* trigonal tantalum tungsten selenide (TaWSe4) (P-3m1, No. 164), under uniaxial strain of +0.8% in the [1-100] direction: PBE+D3(BJ) near-Fermi-level density of states (DOS, window half-width ≈ 0.4 eV) 0.352 states/eV per atom, E_strained − E_unstrained 0.634 meV per atom, applied uniaxial stress (σ > 0 for tension) 1.286 GPa
* MnPt3 (Pm-3m), on the lattice of MnCo3: DFT-PBE near-Fermi-level density of states (DOS, window half-width ≈ 0.2 eV) 0.890 states/eV per atom, spin polarisation in the vicinity of the Fermi level 23.74 %, largest local magnetic moment (spin contribution) 2.678 μ_B [measured: unstrained MnPt3 (Cu3Au type, Pm-3m): ordered moment 3.64 μB (for Mn, ordered state)]
* GeSe, 2D slab, in-plane εxx = εyy = +3%: DFT-PBE IP 5.3 eV
* AuCu3-type ScIn3: r2SCAN+SOC near-Fermi-level density of states (DOS, window half-width ≈ 0.2 eV) 0.467 states/eV per atom, isotropic shear modulus μ (Hill approximation) 25.04 GPa, E_VRH 66.49 GPa, C11 102.1 GPa, C12 45.33 GPa, C44 23.03 GPa
* rhombohedral Fe-Co-Ni compound Fe2Co2Ni (R3m, No. 160): MACE-MPA-0 (machine-learned potential) lowest zone-center optical phonon frequency (negative if imaginary) 67.88 1/cm
* Ni4Hg3Sn3 (P2/m), +1.5% biaxial strain in the (001) plane: PET-OMat-S (machine-learned potential) E_strained − E_unstrained 3.305 meV per atom, mean in-plane stress (negative in compression) 1.884 GPa
* cubic Mg-Dy-Pd-Ni compound Mg4Dy6PdNi12 (Im-3m, No. 229): DFT-PBE cell parameter a 9.146 Å
* tetragonal indium lead telluride (InPb4Te5) (I4/mmm, No. 139), under uniaxial strain of -2% in the [100] direction: DFT-r2SCAN E_strained − E_unstrained 2.031 meV per atom, applied uniaxial stress (σ > 0 for tension) -0.976 GPa
* tetragonal SrSbP (P4/nmm, No. 129), +2.4% biaxial strain parallel to (001), zero out-of-plane strain: PET-MAD-S 1.6 (machine-learned potential) E_strained − E_unstrained 12.81 meV per atom, mean in-plane stress (negative in compression) 2.771 GPa
* trigonal PbSi4C4Sn (P3m1, No. 156), under biaxial strain of +1.6% in the (0001) plane: DFT (LDA) cell volume per atom 15 A^3/atom
* hexagonal Ca-Bi compound Ca5Bi3 (P63/mcm, No. 193), using the Ba5Bi3 cell parameters: revTPSS (remark: doubtful) near-Fermi-level density of states (DOS, window half-width ≈ 0.4 eV) 0.497 states/eV per atom
* CuAlBr4 (Cmmm): DFT (LDA) cell volume per atom 23 A^3/atom [measured: CuAlBr4 (P-42c): volume 29.04 Å³/atom (293 K, diffraction)]
* hexagonal sodium selenide (Na2Se) (P63/mmc, No. 194), using the Na2S cell parameters: GW (G0W0@PBE) computed energy band gap 2.9 eV
* Be12Co (I4/mmm): DFT-PBE C33 312.7 GPa, C44 69.13 GPa
* α-Ti, -2.4% biaxial strain parallel to (0001), zero out-of-plane strain: vdW-DF-C09 lowest zone-center optical phonon frequency (negative if imaginary) 125.4 1/cm
* Sb2TaNbS8, 2D slab: PET-MAD-S 1.6 (machine-learned potential) formation enthalpy -0.7 eV per atom
* Hf2ZrTiN4 (P2/m), -1% biaxial strain in the (001) plane: optB88-vdW near-Fermi-level density of states (DOS, window half-width ≈ 0.2 eV) 0.389 states/eV per atom
* Ge5SnN8 (Pm): vdW-DF-C09 (remark: doubtful) hole eff. mass (directional harmonic avg.) 1.827 m0
* orthorhombic niobium chromium boride (NbCr5B3) (Pmma, No. 51): DFT-PBE cell volume per atom 10 A^3/atom
* trigonal ReWS3Te (P3m1, No. 156): DFT (LDA) (remark: doubtful: it includes the strain energy of another functional's geometry) formation enthalpy -0.4 eV per atom
* CaH4ZnO4, 2D slab, in-plane εxx = εyy = +0.5%: DFT-PBE (remark: doubtful) hole eff. mass (directional harmonic avg.) 1.305 m0
* trigonal K2BiAsSnS6 (P3, No. 143), under biaxial strain of +2% in the (0001) plane: DFT-r2SCAN cell volume per atom 28 A^3/atom
* trigonal titanium tin sulfide (TiSn4S10) (P-3m1, No. 164): PBE+D3(BJ) hole eff. mass (directional harmonic avg.) 1.300 m0
* orthorhombic scandium titanium nitride (ScTiN2) (Pmmn, No. 59), under uniaxial strain of +2% in the [010] direction: DFT-PBE cell parameter a 3.069 Å, cell parameter along the b axis 4.469 Å, lattice constant c 6.176 Å, ρ 4.737 g/cm³, nearest-neighbor distance averaged over all atoms 2.148 Å, shortest center-to-vertex distance in the Sc coordination polyhedron 2.207 Å